DFT results

Calculations on the (11-20) surface of MgZnSe2 in P3m1 (10.2 Å film) with LDA yield an electron affinity of 4.03 eV.

With LDA, we obtain for the (001) orthorhombic Pb₃Se₂Te surface in Immm (13.2-Å-thick slab) an electron affinity of 4.08 eV.

With PBE, we obtain for a freestanding sheet of germanium disulphide (GeS₂) an electron affinity of 4.33 eV.

Calculations on the (112̄0) rhombohedral ordered InAs₀.₅Sb₀.₅ surface in R3m (11.2-Å-thick slab) with PBEsol yield an electron affinity of 4.13 eV.

With LDA, we obtain for the (110) α-copper indium selenide surface (8.2-Å-thick slab) an electron affinity of 4.65 eV. Experimentally, CuInSe2 (chalcopyrite, I-42d) has an electron affinity of 4.48 eV.

With LDA, we obtain for the V(Hf)⁰ defect (next to 5 S and 1 Se) in a sheet of ordered HfS₁.₅Se₀.₅ (supercell of 36 atoms) an electron affinity of 5.24 eV.

Calculations on the Se(Cl) defect in a sheet of chromium(III) oxide chloride (CrOCl) (Se doping level: 12.5%) with PBE+U (remark: doubtful) yield an electron affinity of 5.67 eV.

With LDA, we obtain for the (110) γ-copper monochloride surface (5.6-Å-thick slab) an electron affinity of 4.17 eV.

With optB86b-vdW, we obtain for a freestanding sheet of monoclinic ordered SnS₁.₅Se₀.₅ in Cm (4-layer) (remark: doubtful) an electron affinity of 5.27 eV.

Calculations on the (112̄0) lonsdaleite germanium surface (hydrogen-terminated film, 8.0 Å thick) with PBE yield an electron affinity of 3.33 eV.

With PBE0@PBE, we obtain for a freestanding sheet of rhombohedral gallium monosulfide (GaS) in R3m (1-layer slab) an electron affinity of 3.19 eV.

With HSE06@PBE, we obtain for the (11-20) surface of PbCdSeTe in R3m (6.5 Å film) an electron affinity of 3.15 eV.

With PBE, we obtain for the (112̄0) wurtzite aluminum monophosphide surface (7.8-Å-thick slab) an electron affinity of 3.93 eV.

With PBE, we obtain for a film with its surfaces parallel to the (112̄0) planes of strontium nitride fluoride (Sr₂NF) (roughly 8 Å in thickness, a {110} face of the cubic parent, outermost fluorine substituted with hydrogen) an electron affinity of 1.50 eV.

Calculations on the (010) monoclinic ZnCd₃SSe₃ surface in Cm (10.4-Å-thick slab) with PBEsol yield an electron affinity of 4.26 eV.

With PBE, we obtain for the (112̄0) trigonal Ga₃P₂As surface in P3m1 (3.9-Å-thick slab) an electron affinity of 3.68 eV.

Calculations on a freestanding sheet of ordered SnSe₁.₅S₀.₅ with PBE yield an electron affinity of 5.38 eV.

With PBE, we obtain for the (11-20) surface of MgSiN2 in P3m1 (7.8 Å film) an electron affinity of 3.12 eV.

Calculations on the (100) orthorhombic CuKS₂ surface in Cmcm (5.4-Å-thick slab) with PBEsol+D3(BJ) yield an electron affinity of 3.58 eV.

Calculations on a (001)-oriented surface of monoclinic aluminum orthotantalate (AlTaO₄) in C2/m (18.5-Å-thick slab) with PBEsol yield an electron affinity of 3.13 eV.

Calculations on the (101̄0) rhombohedral ordered Mg₀.₅Zn₀.₅O surface in R3̄m (5.2-Å-thick slab) with r2SCAN yield an electron affinity of 3.02 eV.

Calculations on the (110) surface of rock-salt SrSe in Fm-3m (13.2 Å film) with r2SCAN yield an electron affinity of 1.95 eV. In the lab, SrSe (Fm-3m) shows an electron affinity of 1.77 eV (temperature dependence of conductivity and thermionic emission).

Calculations on a (010)-oriented surface of orthorhombic ditantalum pentoxide (Ta₂O₅) in Cmmm (6.5-Å-thick slab) with PBEsol yield an electron affinity of 3.77 eV. Measurements on Ta2O5 (phase not stated) find an electron affinity of 3.3 eV.

Calculations on a film with its surfaces parallel to the (0001) planes of aluminum(III) oxide (Al₂O₃) (~13 Å thick, outermost Al replaced by Sc) with PBEsol yield an electron affinity of 1.01 eV.